{"formula": "Al7InAs7Sb", "sg": "Cm", "case": "neutral arsenic vacancy (site 3 of 7), supercell size: 48 atoms, reference: pure elements", "xc": "DFT (PBEsol)", "remark": "doubtful", "formation energy E_f [eV]": 3.88}
{"formula": "Zn2LaSrSi2", "case": "(11-20) film, thickness t ≈ 8 Å (ordered-cell indices), Ce substitution at the outermost La sites", "xc": "DFT (PBEsol)", "calculated energy band gap [eV]": 0.00}
{"formula": "rhombohedral lanthanum iron oxide", "measured": "LaFeO3 (Pnma): ordered moment 4.4 μB (for Fe, 110 K, neutron powder diffraction)", "xc": "SCAN", "D(E) averaged from about 0.4 eV below to about 0.4 eV above EF [states/eV per atom]": 0.220, "spin polarization P close to the Fermi level [%]": -30.43, "highest spin moment of any atom [μ_B]": 4.109}
{"formula": "La3Ni3Ge2", "case": "(001) film, about 8 Å thick (on the ordered crystal's own axes), with Sc for the outermost La", "xc": "BLYP", "D(E) averaged from about 0.2 eV below to about 0.2 eV above EF [states/eV per atom]": 1.320}
{"formula": "Ir3LuB2", "sg": "P6/mmm", "case": "strontium at the lutetium position, sublattice concentration 1/6", "xc": "DFT (r2SCAN)", "a-axis lattice constant [Å]": 5.459, "length of lattice vector c [Å]": 3.081, "avg. dopant–NN distance (20 neighbors) [Å]": 3.160, "per-atom volume change ΔV/V0 [%]": 0.688}
{"formula": "fcc gold", "case": "molybdenum on a lattice site, sublattice concentration 1/27", "xc": "DFT (r2SCAN)", "a-axis lattice constant [Å]": 4.126, "avg. dopant–NN distance (12 neighbors) [Å]": 2.902, "per-atom volume change ΔV/V0 [%]": 0.177}
{"formula": "ZnSe (zinc monoselenide)", "sg": "R3m", "case": "(11-20) slab, thickness t = 8.0 Å", "measured": "bulk ZnSe (F-43m): band gap 2.8 eV (0 K)", "xc": "DFT (r2SCAN)", "calculated minimum direct energy gap [eV]": 2.605}
{"formula": "InGaAl2Sb4", "sg": "Amm2", "case": "Ge substituting for Ga (site 2 of 2), 1 in 4", "xc": "hybrid DFT (HSE06)", "remark": "doubtful", "energy of substitution [eV]": 1.34}
{"formula": "Al", "sg": "R-3m", "case": "(10-10) surface, 10.7 Å film", "measured": "Al (Fm-3m): work function 4.08 eV (approximate, electrode metal)", "xc": "vdW-DF-cx", "vacuum work function [eV]": 4.00}
{"formula": "ScYCSe", "sg": "R3m", "case": "(11-20) slab, thickness t = 7.1 Å", "xc": "hybrid DFT (HSE06)", "electron affinity (EA) [eV]": 2.44}
{"formula": "Co5V4", "sg": "I4/mmm", "case": "(100) slab, thickness t = 7.6 Å", "xc": "DFT (PBEsol)", "surface energy per unit area [J m⁻²]": 3.41}
{"formula": "Y3Ca", "sg": "P63/mmc", "case": "(0001) slab, thickness t = 11.4 Å", "xc": "DFT (r2SCAN)", "D(E) averaged from about 0.2 eV below to about 0.2 eV above EF [states/eV per atom]": 2.667}
{"formula": "ZnCuNiRh", "sg": "F-43m", "case": "cadmium at the copper position, sublattice concentration 1/8", "xc": "AM05", "D(E) averaged from about 0.4 eV below to about 0.4 eV above EF [states/eV per atom]": 1.242}
{"formula": "AuAg2Na3C6", "sg": "C2/m", "xc": "DFT (PBEsol)", "low-frequency dielectric constant": 6.8}
{"formula": "MnV10", "sg": "C2/m", "case": "(001) slab, thickness t = 14.6 Å", "xc": "DFT (PBEsol)", "surface energy per unit area [J m⁻²]": 3.01}
{"formula": "LaBaNO", "sg": "R3m", "case": "(11-20) slab, thickness t = 9.4 Å", "xc": "HISS", "calculated minimum direct energy gap [eV]": 1.812}
{"formula": "Cu7Au", "sg": "Fm-3m", "case": "neutral copper on the gold site, supercell of 32 atoms, under copper-rich conditions", "xc": "DFT (PBEsol)", "formation energy E_f [eV]": 0.05}
{"formula": "PtNa2Se2", "sg": "Cmc21", "case": "(100) slab, thickness t = 7.4 Å", "xc": "DFT (r2SCAN)", "electron affinity (EA) [eV]": 3.31}
{"formula": "PtCu4", "sg": "I4/m", "xc": "DFT (PBEsol)", "C33 [GPa]": 232.4, "C44 [GPa]": 85.05, "Hill-averaged Poisson ratio": 0.363, "polycrystalline longitudinal elastic wave velocity vl [km s⁻¹]": 4.666, "speed of sound (shear waves, polycrystal) [km s⁻¹]": 2.162, "θD from the mean sound velocity [K]": 315.2}
{"formula": "AuPd4Pt3", "sg": "C2/m", "case": "neutral gold on the platinum site (next to 8 Pd and 4 Pt), supercell of 32 atoms", "xc": "r2SCAN+SOC", "D(E) averaged from about 0.4 eV below to about 0.4 eV above EF [states/eV per atom]": 1.293}
{"formula": "beta-Ga2O3", "sg": "C2/m", "case": "Ta substituting for Ga (4-fold site), 1 in 16", "xc": "DFT (LDA)", "remark": "doubtful: the moment doesn't fit the electron count, so bands are partly filled on this k-mesh", "total spin magnetic moment of the cell [μ_B]": 0.875, "highest spin moment of any atom [μ_B]": 0.552}
{"formula": "CrScNa2O4", "sg": "P2/m", "xc": "hybrid DFT (HSE06)", "calculated maximum gap around the Fermi energy [eV]": 4.297, "calculated energy separation between the highest filled and lowest empty states [eV]": 4.297, "highest spin moment of any atom [μ_B]": 2.880}
{"formula": "Al4OsFe", "sg": "Pmc21", "xc": "PET-OMat-S (machine-learned potential)", "volume [Å³ per atom]": 13.7}
{"formula": "W3Nb4", "case": "(0001) film, ~13 Å slab cut parallel to the {111} planes of the cubic parent structure", "xc": "mBEEF", "remark": "doubtful", "D(E) averaged from about 0.2 eV below to about 0.2 eV above EF [states/eV per atom]": 0.753}